Computed values

CaSi2 in Fm-3m
functional: SevenNet-l3i5 (machine-learned potential)
atomic volume: 25 Å³/atom
experimental value: CaSi2 (P-3m1): volume 22.25 Å³/atom (diffraction)

cubic Hf2LaKO6 in Fm-3m, #225
functional: PW91
remark: doubtful: it includes the strain energy of another functional's geometry
formation energy per atom: -3.2 eV per atom